First-principles data

When beta-zirconium monosilicide is calculated with r²SCAN, the average volume per atom is 17.6 A^3/atom. In the lab, it shows a volume of 17.49 Å³/atom (diffraction).
When SiO2(100) [P41212] on orthorhombic Ca2SnO4(101) is calculated with r2SCAN+rVV10 with HSE06 band edges, the valence band offset Ev(film) − Ev(substrate) is -1.78 eV and the conduction band offset Ec(film) − Ec(substrate) is 1.30 eV.
We ran r²SCAN on barium thorium nitride (BaThN2) [P63/mmc] and found that its average volume per atom is 19.6 A^3/atom.
We ran r2SCAN+rVV10 on P6/mmm TiB2(10-11) on Fm-3m MgO(100), fit 2 and found that its minimum atom–atom distance between film and substrate is 2.24 Å and its dipole potential step across the interface is 1.65 eV.